DFT (PBEsol) gives TiTaWCo9 (space group P3m1) (+2.4% uniaxial strain along [0001]) a volume of 11.4 Å^3/atom.
optB86b-vdW predicts that orthorhombic InAl (space group No. 65) has a volume of 22.3 Å^3/atom.
PET-OMAD-S+D3(BJ) (machine-learned potential) gives trigonal Bi3Te2Se (space group No. 156) (uniaxial strain ∥ [1-100]: -4.5%) a volume of 29.8 Å^3/atom.
DFT (PBE) predicts that cubic Cs2TlAuBr6 (space group No. 225) has a volume of 36.5 Å^3/atom.
DFT (PBE) gives δ-WN (space group No. 187) (uniaxial strain ∥ [1-100]: +2.4%) a volume of 10.5 Å^3/atom. When unstrained WN (P-6m2) is measured, the volume is 10.23 Å³/atom (diffraction).
DFT (PBE) gives Pt7Cu (space group Fm-3m) a volume of 15.2 Å^3/atom. As measured, Pt7Cu (Fm-3m) has a volume of 14.77 Å³/atom (diffraction).
r2SCAN meta-GGA predicts that α-Zr (space group P63/mmc) has a volume of 23.5 Å^3/atom. In experiments on Zr (P63/mmc), the volume is 23.28 Å³/atom (diffraction).
SevenNet-l3i5 (machine-learned potential) gives hexagonal TiWN2 (space group No. 174) a volume of 10.8 Å^3/atom.
DFT (PBE) predicts that orthorhombic HfZrO4 (space group No. 65) (uniaxial strain ∥ [001]: +3%) has a volume of 13.0 Å^3/atom.
PET-OMAD-S (machine-learned potential) gives monoclinic GeSi2O6 (space group No. 5) ((001)-plane biaxial strain: -0.8%) a volume of 12.9 Å^3/atom.
PET-MAD-S 1.6 (machine-learned potential) predicts that orthorhombic TaNbN2 (space group No. 44) has a volume of 10.8 Å^3/atom.
EAM (force field) gives tetragonal TiTa3Co8 (space group No. 115) a volume of 13.0 Å^3/atom.
DFT-LDA predicts that monoclinic Na3Bi2 (space group No. 15) (uniaxial strain ∥ [100]: -1.2%) has a volume of 28.2 Å^3/atom.
PET-OMAD-S (machine-learned potential) predicts that rhombohedral MgZnO2 (space group No. 166) has a volume of 9.5 Å^3/atom.
PET-OMat-S (machine-learned potential) gives trigonal HfMoN2 (space group No. 164) ((0001)-plane biaxial strain: -1.5%) a volume of 10.9 Å^3/atom.
LAK gives rhombohedral CdHgSSe (space group No. 160) a volume of 29.0 Å^3/atom.